When the indium nitride InN is calculated with PBE (remark: doubtful), the isotropic shear modulus μ (Hill approximation) is 51.44 GPa, the Hill-averaged Young's modulus is 135.1 GPa, the elastic stiffness c11 is 195.4 GPa, the elastic stiffness c12 is 92.37 GPa, the elastic stiffness c13 is 75.27 GPa and the elastic stiffness c33 is 204.9 GPa. Experimentally, it has a C12 of 104 GPa (298 K). Experimentally, InN (P63mc) has a C11 of 225 GPa (film, grazing-incidence inelastic x-ray scattering), a C13 of 108 GPa (film, grazing-incidence inelastic x-ray scattering) and a C33 of 265 GPa (film, grazing-incidence inelastic x-ray scattering). We ran r²SCAN+D3(BJ) on TaIrTe4 (Pmn21) and found that its atomic volume is 26.6 Å³/atom. We ran PBE on Li2Fe3TeO8 (P63mc) and found that its atomic volume is 10.8 Å³/atom. When Ag3Cu3Sn2 intermetallic (Pm) is calculated with r2SCAN (remark: doubtful: it includes the strain energy of another functional's geometry), the formation energy per atom is 0.07 eV/atom. When the magnesium zinc aluminum oxide MgZnAl4O8 (F-43m) (+1.5% biaxial strain in the (001) plane) is calculated with PBE0@PBE, the calculated minimum direct energy gap is 6.753 eV. When epsilon-TaN (P-62m) (+1.5% biaxial strain in the (10-10) plane, other dimensions held) is calculated with PET-OMat-S (machine-learned potential), the strain energy is 11.90 meV/atom and the average in-plane stress (tensile positive) is 10.58 GPa. When GdCu4Ga8 intermetallic (Fmmm) is calculated with PBE+U, the highest spin moment of any atom is 6.930 μ_B. We ran r2SCAN on In2Ga2P2SbAs (P1) and found that its formation energy per atom is -0.33 eV/atom. When ordered In0.5Ga0.5Te (I4/mcm) (+2.4% biaxial strain in the (001) plane) is calculated with CHGNet 0.3.0 (machine-learned potential) (remark: without LO-TO splitting), the highest phonon wavenumber at q = 0 (without LO–TO splitting) is 158 cm^-1. We ran r2SCAN on Pd4Se (P-421c) (+0.5% uniaxial strain along [001]) and found that its average DOS within approximately ±0.2 eV of the Fermi level is 0.462 states/eV per atom, its strain energy is 0.100 meV/atom and its uniaxial stress σ (positive in tension) is 0.377 GPa. We ran PBE on CdZn4SSe4 (R3m) (-1.5% uniaxial strain along [0001]) and found that its atomic volume is 23.9 Å³/atom. We ran PBEsol on MnFe3 intermetallic (Pm-3m) (+0.5% biaxial strain in the (001) plane) (remark: doubtful) and found that its calculated bandgap energy is 0.00 eV. We ran PBE+D3 on InBP2 (R3m) (at 3 GPa) and found that its calculated bandgap energy is 0.00 eV. When the calcium zinc fluoride Ca3ZnF8 (Cmmm) is calculated with PBE, the electron effective mass m* is 0.67 m₀. When NaAgS (I4/mmm) is calculated with MACE-MPA-0 (machine-learned potential) (remark: without LO-TO splitting), the highest phonon wavenumber at q = 0 (without LO–TO splitting) is 332 cm^-1. When the titanium niobium nitride Ti4NbN5 (R-3m) is calculated with rev-vdW-DF2, the atomic volume is 9.8 Å³/atom. When AuAlS2 (C2/m) is calculated with MACE-MPA-0 (machine-learned potential), the atomic volume is 18.2 Å³/atom. We ran SCAN on the potassium titanium molybdenum oxide K2TiMoO6 (P4/mmm) (at 5 GPa) and found that its calculated bandgap energy is 0.00 eV. When Ni (I4/mmm) is calculated with EAM (force field) (remark: doubtful: the cell is unstable against strain in DFT), the elastic stiffness c11 is 96.94 GPa, the elastic stiffness c12 is 154.3 GPa, the elastic stiffness c13 is 112.8 GPa, the elastic stiffness c33 is 250.3 GPa and the elastic stiffness c44 is 91.63 GPa. When CoCu3In4 (P3m1) is calculated with PBE, the average DOS within approximately ±0.2 eV of the Fermi level is 0.700 states/eV per atom, the spin polarisation near the Fermi level is -43.90 % and the highest spin moment of any atom is 1.325 μ_B. We ran PET-OMat-S (machine-learned potential) on CdHgSeTe (Pmm2) and found that its lowest q = 0 optical phonon frequency ν_opt (minus sign if imaginary) is 23.57 cm^-1. We ran PBE+D3(BJ) on Bi7AsS4 (P3m1) and found that its formation energy per atom is -0.21 eV/atom. When cubic Heusler Mn3Ge (Fm-3m) is calculated with PBE (remark: doubtful), the average DOS within approximately ±0.2 eV of the Fermi level is 0.647 states/eV per atom, the average electron speed at the Fermi level is 1.966 10⁵ m/s, the spin polarisation near the Fermi level is 93.01 %, the highest spin moment of any atom is 2.665 μ_B and the relative energy E_rel (reference: P63/mmc structure) is -69.19 meV/atom. In the lab, Mn3Ge (P63/mmc) shows an ordered moment of 2.5 μB (for Mn, roughly, at 100 K, by neutron diffraction, on a powder). When ordered Mo0.75W0.25Se2 (Imm2) (+1.2% biaxial strain in the (010) plane) is calculated with GFN1-xTB (tight binding), the electron effective mass m* is 1.02 m₀. We ran rVV10 on WSiC2 (P3m1) (remark: doubtful: it includes the strain energy of another functional's geometry) and found that its formation energy per atom is 0.22 eV/atom. We ran PET-OMat-S (machine-learned potential) on the lithium magnesium antimonide LiMgSb (P4/nmm) (remark: without LO-TO splitting) and found that its highest phonon wavenumber at q = 0 (without LO–TO splitting) is 350 cm^-1. We ran PBE on Lu2PtCoC2 (Pmmm) and found that its atomic volume is 15.3 Å³/atom. We ran PBEsol on the hafnium tin oxide HfSnO4 (R-3m) (at 2.5 GPa) and found that its lattice parameter along the a axis is 3.508 angstrom, its cell parameter along the c axis is 18.02 angstrom, its theoretical density is 9.369 g cm⁻³, its mean distance to the closest neighbouring atom is 2.165 angstrom, its shortest bond length from Sn to its first coordination sphere is 2.169 angstrom and its d_max from Sn to its first coordination shell is 2.251 angstrom. When a sheet of GeBiSbTe4 (+2.4% biaxial strain in its plane) is calculated with LDA (remark: doubtful: the gap is so narrow that the bands may be crossed or inverted), the calculated bandgap energy is 0.03 eV. We ran PBE on trirutile ZnTa2O6 (-0.8% uniaxial strain along [110]) and found that its calculated bandgap energy is 2.82 eV. When unstrained ZnTa2O6 (Pbcn) is measured, the band gap is 4.36 eV. We ran PBEsol on the magnesium lead oxide MgPbO2 (Amm2) and found that its d_max from O to its first coordination shell is 2.192 angstrom. We ran PBE on cubic Ag2O (Pn-3m) (+1.5% uniaxial strain along [110]) and found that its atomic volume is 18.8 Å³/atom. Experiment gives unstrained Ag2O (Pn-3m) a volume of 17.98 Å³/atom (diffraction).